Simulation summary

As measured, unstrained Si (Fd-3m) has a smallest direct gap of 3.4 eV (298 K, at Γ). With HSE06@PBE, we obtain for hexagonal diamond silicon (space group P6_3/mmc, No. 194) (uniaxially strained by -1.2% along [1-100]) a calculated smallest direct gap of 1.685 eV. With DFT (r2SCAN), we obtain for intermetallic Pt2CoNiAl4 (space group P4/mmm, No. 123) an average DOS within approximately ±0.2 eV of the Fermi level of 0.385 states/eV per atom. Measurements on unstrained RbI (Fm-3m) find a volume of 49.21 Å³/atom (diffraction). Calculations on CsCl-type rubidium iodide (space group Pm-3m, No. 221) (-2% (001) biaxial strain) with DFT (PBEsol) yield a volume per atom of 39.9 Å³ per atom. Calculations on a 2D sheet of ordered W0.5Mo0.5S2 (strained +1.5% along both in-plane axes) with PET-OMat-S (machine-learned potential) yield a lowest zone-centre optic mode frequency (negative when imaginary) of 139.4 cm^-1. Calculations on hcp Au (space group P63/mmc) (-0.5% biaxial strain in the (11-20) plane) with DFT (PBE) yield a strain energy per atom of -0.409 meV atom⁻¹ and a half-trace of the in-plane stress tensor (compression negative) of 0.114 GPa. Calculations on ordered Ga0.5Al1.5O3 (space group R3, No. 146) (-1.2% (0001) biaxial strain) with DFT (r2SCAN) yield a conduction-band effective mass of 0.40 m_0. Calculations on a sheet of GeZrBi2Br2 (on the lattice of HfZrBi2Br2) with hybrid DFT (HSE06) (remark: doubtful: this k-mesh is coarse for a metal) yield a vacuum work function of 4.40 eV. Calculations on hcp Tm (space group P63/mmc) (+3% biaxial strain in the (0001) plane, other dimensions held) with DFT (PBE) (remark: doubtful: the result may have an error that comes from the set-up or the analysis) yield an average DOS within approximately ±0.2 eV of the Fermi level of 11.04 states/eV per atom, a Fermi velocity averaged over the Fermi surface of 0.336 10⁵ m/s and a spin polarisation near the Fermi level of -91.41 %. With DFT-LDA, we obtain for Zn3SSe2 (space group Imm2, No. 44) a hole conductivity effective mass (directional harmonic mean) of 0.247 m_0. With non-SCC DFTB (tight binding), we obtain for w-boron nitride (space group P6_3mc, No. 186) (-2.4% (0001) biaxial strain) a strain energy per atom of 18.82 meV atom⁻¹ and a half-trace of the in-plane stress tensor (compression negative) of -21.16 GPa. Calculations on ordered Ge0.2Si0.8C (space group P3m1, No. 156) with DFT (PBE) yield a hole conductivity effective mass (directional harmonic mean) of 0.554 m_0. With DFT (PBEsol), we obtain for intermetallic WMoRu2Co4 (space group Amm2, No. 38) (+2% (001) biaxial strain) a unit-cell edge length a of 4.221 Å, a cell parameter along the b axis of 5.285 Å, a lattice constant c of 8.858 Å, a mass density of 12.06 g cm⁻³, an average nearest-neighbor distance of 2.514 Å and a shortest Co nearest-neighbour distance of 2.502 Å. With DFT (PBEsol), we obtain for intermetallic RuAl2 (space group I4/mmm, No. 139) (under 20 GPa pressure) a volume per atom of 12.5 Å³ per atom. With DFT (PBE), we obtain for TiNbGe2Si2 (space group F222, No. 22) (remark: doubtful: it includes the strain energy of another functional's geometry) a ΔE_f of -0.44 eV atom⁻¹. Calculations on Zn2Sc2AlGaO8 (space group Pm, No. 6) with DFT (PBEsol) (remark: doubtful) yield a hole conductivity effective mass (directional harmonic mean) of 1.485 m_0. With DFT (PBE), we obtain for RhPt2Te6 (space group C2/m) an average DOS within approximately ±0.2 eV of the Fermi level of 0.249 states/eV per atom.